compound; symmetry; experimental value; functional; shear modulus [GPa]; Young's modulus [GPa]
Hf2Nb2C3; R-3m; -; r2SCAN; 151; 373
palmierite-type Ba3Nb2O8; R-3m; -; r2SCAN; 27; 73
Rb2HgSnSe4; I-42m; -; r²SCAN+rVV10; 14; 35
AgMgGaTe3; C2221; -; r²SCAN+rVV10; 15; 41
Mo2C; P-31m; "Mo2C (Pbcn): shear modulus 139 GPa (ultrasonic pulse-echo); Mo2C (β, hcp, P63/mmc): Young's modulus 533 GPa"; r2SCAN; 155; 399
Fe2AlO2(BO3); Pbam; -; r²SCAN+U; 66; 176
TaRh6In5; Cmmm; -; r2SCAN; 69; 184
ScSbS3; P21/m; -; r²SCAN+rVV10; 19; 49
Sr5P8; C2/m; -; r2SCAN; 34; 83
Pr3SbTe2; Immm; -; r²SCAN+rVV10; 30; 78
Bi3Sb; R3m; -; r²SCAN+rVV10; 19; 48
Cu2ZnSnTe3S; Cm; -; r²SCAN+rVV10; 25; 67
Li2PdGe; F-43m; -; PBEsol; 39; 100
Ba3Sb2O6; P-1; -; r2SCAN; 20; 53
CaAl2Ge2; P-3m1; -; PBEsol; 40; 98
YMgIn; P-62m; -; r2SCAN; 45; 107
HfSi2O6; C2/c; -; r2SCAN; 62; 155
V3O7(OH); P21/m; -; r²SCAN+U; 25; 61
chalcopyrite CuAlSe2; -; -; r2SCAN; 32; 83
CuCd3; P42/mnm; -; r2SCAN; 29; 76
Ca3PbSe4; R-3m; -; r2SCAN; 33; 83
Ag2Te2S; C2/m; -; r²SCAN+rVV10; 8; 23
La3Ni2Ga3; Cmcm; -; r2SCAN; 17; 46
PaAs2; P4/nmm; -; r²SCAN+rVV10; 65; 165